Simulation summary

Crystal & Symmetry & System & Method & Calculated direct gap E_g,dir [eV] & experiment \\
\hline
CuAu-ordered GaP0.5As0.5 & - & - & GW (G0W0@PBE) & 1.874 & GaP0.5As0.5 (alloy, F-43m): smallest direct gap = 2.04 eV (polycrystal, 1e+17 carriers per cm³, 300 K, electroreflectance) \\
ZnKP & P-6m2 & - & PBEsol & 0.929 & - \\
ordered AlP0.5Sb0.5 & P3m1 & -1.5% (0001) biaxial strain & HSE06 & 0.915 & - \\
NaCl-type strontium monosulfide & - & +2.4% (001) biaxial strain & GW (G0W0@LDA) & 4.619 & unstrained SrS (NaCl structure, Fm-3m): smallest direct gap = 4.83 eV (2 K, at X) \\
TlGaSe2 & I4/mcm & - & vdW-DF2 & 0.834 & - \\
KO3Br & R3m & under 4.5 GPa & r2SCAN & 3.534 & - \\
InAlSb2 & P-4m2 & -2.25% biaxial strain in the (001) plane, other dimensions held & HSE06 & 1.610 & - \\
B2NP & P-4m2 & +4.5% axial strain in the [001] direction & r2SCAN & 0.838 & - \\
ordered Ge0.5Si0.5C & P-6m2 & -3% axial strain in the [1-100] direction & r2SCAN+D3(BJ) & 1.948 & - \\
boron nitride & P-6m2 & - & PBE0@PBE & 6.528 & BN (hexagonal (layered), P63/mmc): smallest direct gap = 6.42 eV (film, 300 K, photocurrent excitation spectroscopy) \\
ZnSiN2 & R-3m & +0.8% biaxial strain in the (0001) plane & LDA & 2.611 & - \\
B3 beryllium telluride & - & under 4 GPa & LDA & 3.525 & BeTe (zinc blende, F-43m) at ambient pressure: smallest direct gap = 4.1 eV (300 K, optical reflection) \\
ordered Mg0.5Zn0.5Te & P-4m2 & -3% (001) biaxial strain & HSE06 & 2.540 & - \\
half-Heusler ZrNiSn & F-43m & - & r2SCAN & 1.166 & smallest direct gap = 1.0 eV (half-Heusler, single crystal, optical reflectivity with Kramers-Kronig analysis) \\
ScInN2 & P3m1 & +1.2% biaxial strain in the (0001) plane & GW (G0W0@PBE) & 2.180 & - \\
GaYN2 & P-4m2 & +1.5% (110) biaxial strain, out-of-plane dimension fixed & HSE06@PBE & 2.799 & - \\
Zn2MgS3 & I-4m2 & - & PBEsol & 2.392 & - \\
HgBeS2 & R3m & - & LAK & 1.365 & - \\
dipotassium tetrabromopalladate & P4/mmm & +3% strain along [001], no Poisson relaxation & PBEsol0 & 3.249 & unstrained K2PdBr4 (P4/mmm): optical gap = 1.82 eV (single crystal, 8 K, optical absorption) \\
Ca2MgWO6 & Fm-3m & - & PBEsol & 2.846 & - \\
matlockite (PbFCl) & P4/nmm & - & HSEsol & 4.464 & band gap = 5.2 eV (single crystal, reflection spectroscopy) \\
CuAu-ordered In0.5Ga0.5P & P-4m2 & -1% (001) biaxial strain & GW (G0W0@PBE) & 1.671 & unstrained In0.5Ga0.5P (alloy, F-43m): band gap = 1.9 eV (295 K) \\
Nowotny–Juza lithium zinc phosphide & - & under 12 GPa & GW (G0W0@PBE) & 3.227 & - \\
dimagnesium silicide & Fm-3m & +3% axial strain in the [001] direction & WC & 1.695 & unstrained Mg2Si (Fm-3m): smallest direct gap = 2.17 eV (roughly, at 77 K, by reflectivity) \\